Computed values

As measured, EuIr2Si2 (I4/mmm) has a = 4.084, c = 10.111 Å (300 K, synchrotron powder diffraction). LDA predicts that EuIr$_2$Si$_2$ [I4/mmm] has a unit-cell edge length a of 4.042 angstrom and a c-axis length of 9.991 angstrom. PBEsol predicts that CuHgO$_6$Se$_2$ [P2$_1$/c] has a Cu spin moment of 0.58 μ_B. r2SCAN gives cubanite (CuFe2S3) [Pnma] a C$_{33}$ of 110 GPa, a C$_{44}$ of 25.9 GPa and a C$_{66}$ of 19.1 GPa. G0W0@r2SCAN gives B$_6$Ba$_2$H$_4$O$_{13}$ [P2$_1$] (geometry: r2SCAN) a computed smallest direct band-gap energy E$_g$,dir of 8.69 eV. As measured, Ba2InSbSe5 (Cmc21) has a volume of 29.56 Å³/atom (153 K, diffraction). MS2 gives Ba2InSbSe5 [Cmc21] a cell volume per atom of 30 Å³/atom. LAK predicts that Ag$_2$Gd [I4/mmm] (remark: in its own antiferromagnetic order) has a magnetic moment per atom of 0.0 μB per atom. In the lab, Bi2S3 (Pnma) shows a bulk modulus of 38.9 GPa (powder, pressure-volume equation of state). PBEsol, Reuss's bound, as under hydrostatic pressure predicts that orthorhombic Bi$_2$S$_3$ has a B$_0$ of 36 GPa. Experimentally, RuAl (Pm-3m) has a formation enthalpy of -124.1 kJ/mol (powder, direct synthesis calorimetry). BEEF-vdW, with its ensemble's spread predicts that B2 RuAl [Pm-3m] has a formation energy per atom of -0.7 eV/atom. Experimentally, K2S (Fm-3m) has a = 7.391 Å (diffraction). rev-vdW-DF2 predicts that K2S [Fm-3m] has a unit-cell edge length a of 7.370 angstrom. In the lab, O4TbV (I41/amd) shows a volume of 13.58 Å³/atom (diffraction). r2SCANh predicts that zircon O$_4$TbV has a cell volume per atom of 13 Å³/atom. optB88-vdW gives alpha-NiS [P63/mmc] a C$_{33}$ of 206 GPa, a C$_{44}$ of 6.3 GPa and a C$_{66}$ of 16.5 GPa. When YGa (Cmcm) is measured, a = 4.302, b = 10.86, c = 4.073 Å (on the paper's own axes). B3LYP predicts that YGa [Cmcm] has a unit-cell edge length a of 4.421 angstrom, a b of 10.818 angstrom and a c-axis length of 4.127 angstrom.